DFT results

Experiment gives ZnTe (P63mc) an optical gap of 3.13 eV (nanostructure, 1.5 nm, (11-20) face, UV-Vis absorption). With PBE+D3(BJ), we obtain for a (11-20) slab of wurtzite zinc telluride (#186) (film thickness 6.4 Å) a computed band gap of 1.95 eV. With r2SCAN meta-GGA, we obtain for tetragonal SnPbSi2Ge4 (#82) a computed band gap of 0.17 eV. Experiment gives Al0.25Ga0.25In0.5P (alloy, F-43m) a band gap of 2.25 eV (disordered alloy, at direct-indirect crossover composition). Calculations on In2AlGaP4 (Cm) with HSE06@PBE yield a computed band gap of 1.98 eV. With HSE06@PBE, we obtain for a 2D sheet of orthorhombic MgSn3O4 (#25) (1L) a computed band gap of 3.52 eV. As measured, AlN (P63mc) has a band gap of 6.0 eV (direct). With PBE0@PBE, we obtain for layered hexagonal AlN (P63/mmc) a computed band gap of 5.41 eV. Calculations on orthorhombic ordered Mg0.2Zn0.8S (#44) with HSE03 yield a computed band gap of 3.33 eV. With PBE0@PBE, we obtain for a (11-20) slab of rhombohedral AlBAs2 (#160) (film thickness 3.7 Å) a computed band gap of 2.90 eV. Experimentally, bulk Sm (α, R-3m) has a band gap of 0 eV (a metal, no gap). Calculations on a (0001) slab of rhombohedral samarium (#166) (film thickness 6.1 Å) with DFT (PBE) yield a computed band gap of 0.00 eV. In the lab, ZrO2 (P42/nmc) shows a band gap of 5.8 eV (tetragonal). With DFT (PBE), we obtain for ZrO2 (P42/nmc) a computed band gap of 4.04 eV. With HSE06@PBE, we obtain for monoclinic ordered SiSe0.5S1.5 (#8) a computed band gap of 3.31 eV. Calculations on a (11-20) slab of rhombohedral RbO3Br (#160) (film thickness 9.2 Å) with PBE0@PBE yield a computed band gap of 6.58 eV. In the lab, bulk Ti (P63/mmc) shows a band gap of 0 eV (a metal, no gap). With WC, we obtain for a (0001) slab of alpha-titanium (film thickness 6.9 Å) a computed band gap of 0.00 eV. Calculations on the (100) surface of Y2Sc2InN5 (C2/m) (19.2 Å film) with HSE06 hybrid DFT yield a computed band gap of 0.25 eV. With HSE06 hybrid DFT, we obtain for a thin film exposing the (010) face of ordered Hf0.5Zr0.5O2 (~7 Å thick ({100} of the parent tetragonal lattice), outermost O replaced by Se) (remark: doubtful: the step to a band edge, which was taken from another method's bands, may not hold here) a computed band gap of 0.51 eV. Calculations on a (11-20) slab of hexagonal KCaCO3F (#187) (film thickness 10.3 Å) with HSE06@PBE yield a computed band gap of 5.65 eV. With DFT (PBE), we obtain for a (11-20) slab of rhombohedral PbGeCSi (#160) (film thickness 5.8 Å) a computed band gap of 0.00 eV. Measurements on bulk In2O3 (bixbyite) find a band gap of 2.9 eV (direct, dipole-forbidden). With DFT (PBE), we obtain for a (100) slab of monoclinic indium oxide (#12) (film thickness 12.9 Å) a computed band gap of 0.92 eV. As measured, bulk ZnS (zincblende, F-43m) has a band gap of 3.8 eV (direct). With PBE0@PBE, we obtain for a (110) slab of cubic zinc sulfide (film thickness 13.3 Å) a computed band gap of 4.29 eV. Calculations on a (110) slab of cubic ReSTe (#216) (film thickness 8.8 Å) with HSE06 hybrid DFT (remark: doubtful: the k-mesh, or the interpolation on it, may be too coarse) yield a computed band gap of 0.00 eV. Calculations on a thin film exposing the (110) face of tantalum carbide (~8 Å thick, outermost Ta replaced by W) with r2SCAN meta-GGA yield a computed band gap of 0.00 eV. In experiments on bulk Pd0.5Co0.5 (alloy), the band gap is 0 eV (metallic, no gap). Calculations on a (100) slab of orthorhombic CoPd (#59) (film thickness 9.2 Å) with r2SCAN meta-GGA yield a computed band gap of 0.00 eV. With optB88-vdW, we obtain for a sheet of InSb3SeTe5 (Pm) (1 layer) a computed band gap of 0.27 eV. Calculations on orthorhombic WGeSi (#42) with DFT-LDA yield a computed band gap of 0.00 eV. In experiments on GaAs (F-43m), the band gap is 1.42 eV (296 K, photoluminescence peak). Calculations on zinc-blende GaAs (F-43m) with DFT (PBE) (remark: doubtful: the gap is so narrow that the bands may be crossed or inverted) yield a computed band gap of 0.14 eV.